compound & symmetry & case & functional & remark & result & expt. \\
\hline
SnGe9Si6 & P3m1 & +2.4% biaxial strain in the (0001) plane & CHGNet 0.3.0 (machine-learned potential) & - & cell volume per atom 24 A^3/atom & - \\
moganite (silicon(IV) oxide) & - & +2% uniaxial strain along [001], other dimensions held & PET-OMat-S (machine-learned potential) & - & strain energy Es 1.050 meV atom⁻¹; σ (uniaxial, tension positive) 1.313 GPa & - \\
AgInSn & F-43m & - & r2SCAN & - & heat of formation 0.1 eV/atom & - \\
GeZnO2 & P4mm & - & MS2 & doubtful: it includes the strain energy of another functional's geometry & heat of formation -1.0 eV/atom & - \\
LiAgGa2O4 & P3m1 & +2.4% uniaxial strain along [0001], other dimensions held & PBEsol & - & strain energy Es 2.709 meV atom⁻¹; σ (uniaxial, tension positive) 3.252 GPa & - \\
RbLiF2 & C2/c & - & HSE06@PBE & - & computed bandgap energy 8.6 eV & - \\
Se & P3121 & at 1 GPa & HSE06 & doubtful: it includes the strain energy of another functional's geometry & enthalpy difference with respect to the P3221 structure -0.230 meV atom⁻¹ & - \\
Pb2SnTiO6 & Fm-3m & - & LDA+U & - & average electron effective mass 0.28 m_e & - \\
Re2FeCo20B6 & Fm-3m & - & PBE & - & net magnetization 0.7 Bohr magnetons per atom & - \\
Cu3CoNi2P3 & Amm2 & - & PBE & - & DOS(EF) 0.523 states/eV per atom & - \\
rock salt lutetium(III) nitride & - & -0.8% biaxial strain in the (001) plane & PBEsol & - & electronic density of states near the Fermi level (within about 0.2 eV) 0.016 states/eV per atom; strain energy Es 2.454 meV atom⁻¹; mean in-plane stress σ∥ (positive = tensile) -3.939 GPa & - \\
CsRbSCl6 & P42/mmc & - & WC & - & cell volume per atom 28 A^3/atom & - \\
WC & Fm-3m & - & PBEsol & - & electronic density of states near the Fermi level (within about 0.2 eV) 0.536 states/eV per atom & - \\
CoNiCu2 & P3m1 & -2% biaxial strain in the (0001) plane & PBE & - & cell volume per atom 11 A^3/atom & - \\
VPtNi & Pmmm & +3% biaxial strain in the (001) plane, other dimensions held & PBEsol & - & electronic density of states near the Fermi level (within about 0.2 eV) 0.895 states/eV per atom; strain energy Es 39.53 meV atom⁻¹; mean in-plane stress σ∥ (positive = tensile) 15.32 GPa & - \\
Sr6GaN5 & P63/mcm & - & PBEsol & doubtful: the gap is so narrow that the bands may be inverted & hole effective mass (harmonic mean over directions) 1.980 m_e & - \\
La2VMoN4 & P-6m2 & +3% biaxial strain in the (0001) plane & PBEsol & - & electronic density of states near the Fermi level (within about 0.2 eV) 0.413 states/eV per atom; strain energy Es 17.27 meV atom⁻¹; mean in-plane stress σ∥ (positive = tensile) 6.977 GPa & - \\
Zn5S3Se2 & R3m & - & PET-OMat-S (machine-learned potential) & - & cell volume per atom 22 A^3/atom & - \\
Ba2LaTaO6 & Pmm2 & at 2 GPa & PET-OMat-S (machine-learned potential) & - & cell volume per atom 18 A^3/atom & - \\
Hg6S2Se3Te & P3m1 & +2% biaxial strain in the (0001) plane & r2SCAN & - & strain perpendicular to the (0001) plane -1.696 % & - \\
LuTlPI & R3m & - & PBEsol & - & average electron effective mass 0.58 m_e & - \\
Si3C5 & P-43m & -0.75% biaxial strain in the (001) plane & HSE06@PBE & - & computed smallest valence-to-conduction band gap at the same k-point 2.261 eV & - \\
Hf2ZrSiO8 & I-4m2 & +1.5% biaxial strain in the (001) plane & GW (G₀W₀@PBE) & - & computed smallest valence-to-conduction band gap at the same k-point 6.039 eV & - \\
bcc elemental iron & - & - & SCAN & - & θD^el 258.7 K & Debye temperature = 470 K (compiled low-temperature limit) \\